Compound & Space group & Functional & Volume [Å³/atom] & expt. \\
\hline
NiCrO$_{3}$ & P$\bar{1}$, No. 2 & r2SCAN+U & 9.6 & - \\
HfGe3 & Cmcm & r²SCAN & 19.5 & - \\
Ba3Cr2MnRu3H18 & Cc & r²SCAN & 11.4 & - \\
YGe$_{3}$N$_{3}$ & C222$_{1}$, No. 20 & r²SCAN & 16.1 & - \\
ordered In$_{0.4}$Al$_{0.6}$N & Pna2$_{1}$, No. 33 & r²SCAN & 12.2 & - \\
Ruddlesden–Popper Sr$_{3}$Ti$_{2}$O$_{7}$ & I4/mmm, No. 139 & r2SCANh & 12.8 & volume = 12.92 Å³/atom (diffraction) \\
LaTaCuSi & Pmmm, No. 47 & r²SCAN & 20.4 & - \\
Ca$_{3}$Mg$_{2}$As$_{2}$S$_{2}$ & R3m, No. 160 & r²SCAN & 24.0 & - \\
LiMn$_{4}$FeW$_{2}$O$_{12}$ & P1, No. 1 & r2SCAN+U & 11.1 & - \\
B2 HfCo & Pm$\bar{3}$m, No. 221 & r²SCAN & 15.9 & volume = 15.84 Å³/atom (diffraction) \\
Rh$_{2}$WO$_{7}$ & P2$_{1}$, No. 4 & r2SCAN+rVV10 & 10.8 & - \\
La4YTi4N10 & Cm & r²SCAN & 14.4 & - \\
Cu$_{2}$In$_{2}$O$_{5}$ & Pna2$_{1}$, No. 33 & r2SCAN+U & 11.9 & volume = 11.85 Å³/atom (diffraction) \\
LiSr$_{4}$CuNi$_{2}$N$_{4}$ & Cmmm, No. 65 & r²SCAN & 17.3 & - \\
WRe$_{3}$C$_{2}$ & P6$_{3}$/mmc, No. 194 & r²SCAN & 11.7 & - \\
SmAlSF$_{4}$ & P2$_{1}$/c, No. 14 & r2SCAN+rVV10 & 14.9 & - \\